Calculated properties

- N (space group P42/mnm): PBEsol+D3(BJ) computed smallest direct gap 6.896 eV; vs observed: N2 (Pa-3): optical gap 8.5 eV (film, 6 K, VUV absorption)
- chromium aluminum carbide (space group C2/m): hybrid DFT (HSE06) (remark: doubtful) volume 12.7 Å³/atom
- MnRu2Bi (space group Fm-3m): OFR2 volume 15.6 Å³/atom
- MnCo2Sn (space group Fm-3m): HSE12s net magnetic moment 2.05 μB/atom; vs observed: saturation moment per atom 1.235 μB (powder, 5 K, SQUID)
- ordered Na2.5Li0.5Sb (space group P4/mmm): hybrid DFT (HSE06) density 3.001 g/cm³, mean distance to the nearest neighbour 3.195 Å, mean distance from Li to its 8 nearest neighbours 3.187 Å, mean distance from Na to its 8 nearest neighbours 3.205 Å
- ScPt2Si2 (space group C2/m): AM05 density of states within about 0.2 eV of the Fermi level 0.328 states/eV per atom
- TiIn3N4 (space group Pm): DFT (PBEsol) lowest optical phonon at the zone centre (negative if imaginary) 77.77 cm⁻¹
- CoNi7 (space group Fm-3m): hybrid DFT (HSE06) (remark: doubtful) bulk modulus 128 GPa
- Li2InO2F (space group P-3m1): PET-OMAD-S (machine-learned potential) elastic constant C44 35.10 GPa, Poisson's ratio (Hill average) 0.279, longitudinal speed of sound in a polycrystal 5.329 km/s, transverse speed of sound in a polycrystal 2.949 km/s, elastic Debye temperature 451.1 K
- Cd2In2O5 (space group R3m): SCAN+rVV10 hole mass (harmonic mean over directions) 1.923 m_e
- NbNiGa (space group F-43m): DFT (PBEsol) (remark: doubtful: the gap is so narrow that the bands may be crossed or inverted) computed band gap 0.12 eV
- NbCu2 (space group Immm), on the lattice of NbNi2: AM05 computed band gap 0.00 eV
- Lu3Ag2Al (space group P-3m1): DFT (PBEsol) volume 21.5 Å³/atom
- MgCd3SeTe3 (space group Pmm2), -2% uniaxial strain along [010]: DFT (PBEsol) (remark: without LO-TO splitting) highest zone-center phonon frequency 270 cm-1
- zirconium triselenide (space group P21/m), +2% uniaxial strain parallel to [010]: rVV10 volume 25.0 Å³/atom; vs observed: unstrained ZrSe3 (P21/m): volume 23.89 Å³/atom (diffraction)
- YZrFeAl3 (space group R3m): PET-OMat-S (machine-learned potential) formation energy -0.41 eV/atom
- calcium hexafluorotitanate (space group Fm-3m): DFT (LDA) computed band gap 4.96 eV
- AuCu (space group Pm-3m): MACE-MPA-0 (machine-learned potential) volume 15.1 Å³/atom; vs observed: AuCu (P4/mmm): volume 14.39 Å³/atom (diffraction)
- CaZn3Se4 (space group P-43m): DD-r2SCANH computed smallest direct gap 2.753 eV
- VWTaRu (space group F-43m): DFT (LDA) Poisson's ratio (Hill average) 0.318, longitudinal speed of sound in a polycrystal 5.431 km/s, transverse speed of sound in a polycrystal 2.805 km/s, elastic Debye temperature 383.4 K
- ordered In0.4Al0.6As0.6P0.4 (space group Imm2): DFT (PBEsol) (remark: without LO-TO splitting) highest zone-center phonon frequency 409 cm-1
- ordered Si0.5Sn0.25Ge0.25 (space group Cc): DFT (r2SCAN) (remark: without LO-TO splitting) highest zone-center phonon frequency 483 cm-1
- RhPt2Al4 (space group R-3m): DFT (r2SCAN) density 9.452 g/cm³, mean distance to the nearest neighbour 2.538 Å, lattice constant a 4.218 Å, lattice constant c 20.56 Å, mean distance from the Pt site to its 11 nearest neighbours 2.685 Å
- tantalum disilicide (space group Cmcm): MS0 volume 14.8 Å³/atom; vs observed: TaSi2 (P6422): volume 14.47 Å³/atom (diffraction)
- Ge3Si2 (space group I41/amd): MS2 computed band gap 0.78 eV; vs observed: Si0.4Ge0.6 (alloy, amorphous): optical gap 1.53 eV (film, hydrogenated (about 10 at.% H), E04 gap (absorption 10^4 cm-1), photothermal deflection spectroscopy)
- AgMnO2 (space group C2/m), +2% equibiaxial strain in (100): DFT (r2SCAN) (remark: not the ground state; without LO-TO splitting) highest zone-center phonon frequency 626 cm-1
- ordered PbSnSe0.5Te1.5 (space group R-3m): DFT (LDA) volume 30.0 Å³/atom
- CuMgZnAlTe4 (space group I-4): DFT (PBEsol) formation energy -0.44 eV/atom
- ordered Ga0.2Sc0.4In0.4N (space group C2/m): DFT (PBEsol) computed smallest direct gap 1.536 eV
- Sn3PtS6Se2 (space group P3m1): PET-OMat-S+D3(BJ) (machine-learned potential) lowest optical phonon at the zone centre (negative if imaginary) 17.98 cm⁻¹
- ZrSn2S2Se4 (space group P3m1): M06-SX computed smallest direct gap 1.884 eV
- Zr2PdNiCu2In2 (space group P-4m2): DFT (PBEsol) lowest optical phonon at the zone centre (negative if imaginary) 51.71 cm⁻¹, resistivity from phonons at 300 K (in the basal plane) 29.62 μΩ cm, resistivity from phonons at 300 K (along c) 32.80 μΩ cm, electron-phonon coupling constant λ 0.295, electrons' mean free path at 300 K 6.593 nm